Co1 H6 K2 Mg1 (No. 164) | r²SCAN | bulk modulus: 23 GPa
Mg2Sc2Mn (I4/mmm) | GGA-PBEsol | bulk modulus: 59 GPa
alpha-Sn (Fd-3m) | r²SCAN | bulk modulus: 38 GPa; vs measured: bulk modulus = 43 GPa (diamond cubic (alpha))
Co2 Ni1 Ta1 (No. 123) | PET-OMat-S (machine-learned potential) | bulk modulus: 221 GPa
α-Bi2SeO5 | rVV10 | bulk modulus: 53 GPa
SrNi2Si2 (I4/mmm) | SevenNet-0 (machine-learned potential) | bulk modulus: 78 GPa
WFe2Ni5 (I4/mmm) | GGA-PBEsol | bulk modulus: 239 GPa
Rh3Ru5 (I-4m2) | PET-OMAD-S (machine-learned potential) | bulk modulus: 304 GPa
LiAgScAlS4 (I-4) | GGA-PBEsol | bulk modulus: 53 GPa
Al3 Hf2 Ni1 (No. 166) | GGA-PBEsol | bulk modulus: 139 GPa
CoWAs2 (P63/mmc) | GGA-PBEsol | bulk modulus: 202 GPa
Ag2 Hf1 Rh4 Si1 (No. 123), in the unit cell of HfRh4Zn2Si | MACE-MPA-0 (machine-learned potential) | bulk modulus: 284 GPa
AlTe2 (P-1) | r2SCAN+D3(BJ) | bulk modulus: 18 GPa
Cd1 Pb3 S2 Se2 (No. 160) | PET-OMAD-S (machine-learned potential) | bulk modulus: 55 GPa
N2 S1 Ti2 (No. 164) | HSE | bulk modulus: 188 GPa
Ag2 Co1 Y8 (No. 12) | MACE-MPA-0 (machine-learned potential) | bulk modulus: 53 GPa